Computed values

Q: What does PET-MAD-S 1.6 (machine-learned potential) give for ordered GaP0.5Sb0.5 (P3m1, trigonal) (3 GPa)?
A: The volume is 23 Å³/atom.

Task: estimate the PBE result for HfCoSi4 (Amm2).
Answer: volume 14 Å³/atom

Task: estimate the PBE+D3(BJ) result for LaTe2 (P63/mmc, hexagonal).
Answer: volume 36 Å³/atom
Experimentally, LaTe2 (P4/nmm) has a volume of 31.74 Å³/atom (diffraction).

Task: estimate the PBEsol result for Hg2Nb2O7 (Fd-3m, cubic) (biaxially strained by -0.5% in the (001) plane).
Answer: volume 13 Å³/atom

Q: What does PBE give for HfZr3O8 (Amm2)?
A: The volume is 11 Å³/atom.

Task: estimate the PET-OMat-S (machine-learned potential) result for monoclinic Nb6C5 (C2/m) (-1.2% uniaxial strain along [100]).
Answer: volume 12 Å³/atom
When unstrained Nb6C5 (C2/m) is measured, the volume is 12.00 Å³/atom (diffraction).

Task: estimate the SevenNet-0 (machine-learned potential) result for Ba2ZrTiSe6 (P-3m1, trigonal) (1.5 GPa).
Answer: volume 27 Å³/atom

Q: What does PET-OMAD-S (machine-learned potential) give for Mg3SnSe2Te2 (Pmmm, orthorhombic)?
A: The volume is 25 Å³/atom.

Q: What does PET-OMat-S+D3(BJ) (machine-learned potential) give for ordered SnS1.5Se0.5 (P3m1, trigonal) (biaxially strained by -1% in the (0001) plane)?
A: The volume is 23 Å³/atom.

Task: estimate the PET-OMat-S (machine-learned potential) result for Ta2IrAl (Pmmm, orthorhombic).
Answer: volume 16 Å³/atom

Q: What does r2SCAN give for Al3As2Sb (I-4m2, tetragonal) (I-4m2 ordered phase)?
A: The volume is 25 Å³/atom.

Task: estimate the PBE+D3 result for zinc-blende GaAs (F-43m).
Answer: volume 23 Å³/atom
When it is measured, the volume is 22.59 Å³/atom (diffraction).

Q: What does r²SCAN+SOC give for TaZn2 (Fd-3m, cubic) (uniaxial strain ε = +1% along [111])?
A: The volume is 15 Å³/atom.

Task: estimate the PBE+D3(BJ) result for ordered Zr0.5Ti0.5S2 (P-3m1, trigonal) (biaxially strained by -1.2% in the (0001) plane).
Answer: volume 20 Å³/atom

Q: What does PET-OMAD-S (machine-learned potential) give for B3NP2 (P3m1) (+1.5% uniaxial strain along [11-20])?
A: The volume is 10 Å³/atom.

Q: What does PET-OMat-S (machine-learned potential) give for Au4C3 (R-3m, rhombohedral) (remark: doubtful: it relaxed to a cell whose proportions differ from the given one's by over 8%)?
A: The volume is 16 Å³/atom.

Q: What does PBEsol give for FeSi-type RuGe?
A: The volume is 14 Å³/atom.

Q: What does PET-MAD-S 1.6 (machine-learned potential) give for MgZnGa (I-4m2, tetragonal)?
A: The volume is 21 Å³/atom.

Task: estimate the LDA result for cubic CaZrO3 (Pm-3m).
Answer: volume 13 Å³/atom
In experiments on it, the volume is 12.99 Å³/atom (diffraction).

Q: What does r2SCAN give for PdNi3GeSi (Pmma, orthorhombic) (3 GPa)?
A: The volume is 12 Å³/atom.

Q: What does SevenNet-0 (machine-learned potential) give for olivine LiCoPO4?
A: The volume is 10 Å³/atom.
As measured, it has a volume of 10.11 Å³/atom (300 K, diffraction).

Task: estimate the optB88-vdW result for rhombohedral Bi2Se3 (R-3m, rhombohedral).
Answer: volume 30 Å³/atom
As measured, Bi2Se3 (R-3m) has a volume of 28.38 Å³/atom (diffraction).

Task: estimate the r²SCAN+SOC result for Li7Sn2 (Cmmm, orthorhombic).
Answer: volume 18 Å³/atom
Experimentally, Li7Sn2 (Cmmm) has a volume of 17.84 Å³/atom (diffraction).

Task: estimate the PET-OMat-S (machine-learned potential) result for ordered ZnS0.5Se0.5 (P3m1, trigonal).
Answer: volume 22 Å³/atom